Computed values

r²SCAN predicts that La2Cd7In2Bi9 (Cm, monoclinic) (no spin) has a mass per unit volume of 7.82 g cm⁻³, a cohesive energy Ec of 2.27 eV per atom and a Fermi-level density of states of 0.21 per eV per atom.
HSE06 predicts that K3OF (R3c) has a computed min. direct gap of 2.52 eV.
r²SCAN gives V4Ni2N (Fd-3m, cubic) a ΔEf of -0.62 eV per atom.
HSE06 gives Li2MgSnSe4 (P2/m) a computed Eg of 0.50 eV. In experiments on Li2MgSnSe4 (orthorhombic diamond-like, Pmn21), the band gap is 2.62 eV (powder, 300 K, UV-vis-NIR diffuse reflectance).
r²SCAN gives ThBe2Ge2 (P4/nmm, tetragonal) a net magnetization of 0.00 μB/atom.
PBE predicts that Ta2NbSi (Pnma, orthorhombic) has a ΔEf of -0.36 eV per atom.
r2SCAN+U predicts that nickel niobate (P-31m, trigonal) has a computed Eg of 3.15 eV. In experiments on NiNb2O6 (columbite-type orthorhombic, Pbcn), the band gap is 2.2 eV.
r2SCAN+U predicts that Cu4Co5O9 (P1, triclinic) has a ΔEf of -1.00 eV per atom.
r²SCAN predicts that Al2Ti2O7 (C2/m, monoclinic) has a computed Eg of 3.36 eV.
r²SCAN gives ordered Na0.5Li0.5CoN (P-4m2, tetragonal) a cell volume per atom of 12.9 Å3/atom.
r²SCAN predicts that Cs4Rb2Np2O9 (R-3m, rhombohedral) has a cell volume per atom of 21.5 Å3/atom.
r2SCAN+rVV10 predicts that Hg3TeS2 (C2, monoclinic) has a computed Eg of 1.00 eV.
PBE gives TbB3O6 (P21) (remark: 4f moments left out) a net magnetization of 0.00 μB/atom.
rev-vdW-DF2 predicts that arsenic telluride (Cc, monoclinic) has a net magnetization of 0.00 μB/atom.
PBEsol gives Ag3Sb (I4/mmm, tetragonal) a cell volume per atom of 19.4 Å3/atom. In experiments on Ag3Sb (Pmm2), the volume is 18.69 Å³/atom (diffraction).
r2SCAN+rVV10 predicts that Cs3TaS4 (I-43m, cubic) has a cell volume per atom of 36.2 Å3/atom. When Cs3TaS4 (Pnma) is measured, the volume is 35.46 Å³/atom (153 K, diffraction).
r²SCAN predicts that BaCd(SeO4)2 (P321, trigonal) has a cell volume per atom of 16.1 Å3/atom.
HSE06 gives Ba2AuI5 (C2/m, monoclinic) a cell volume per atom of 50.7 Å3/atom.
PBE gives NiSn (P6/mmm, hexagonal) a cell volume per atom of 17.6 Å3/atom. As measured, NiSn (P63/mmc) has a volume of 18.18 Å³/atom (diffraction).
HSE06 predicts that CdPtO3 (P6322, hexagonal) has a computed Eg of 2.77 eV.
HSE06 gives thallium monosulfide (P63/mmc, hexagonal) a computed Eg of 1.13 eV. Experiment gives TlS (I4/mcm) a band gap of 0.9 eV.
r²SCAN gives FeCoB (Fmmm, orthorhombic) a ΔEf of -0.21 eV per atom.
r²SCAN gives LiNi2Al (Fm-3m, cubic) a ΔEf of -0.37 eV per atom.
PBE gives PtZr4GeTe4 (P2/m, monoclinic) a ΔEf of -0.80 eV per atom.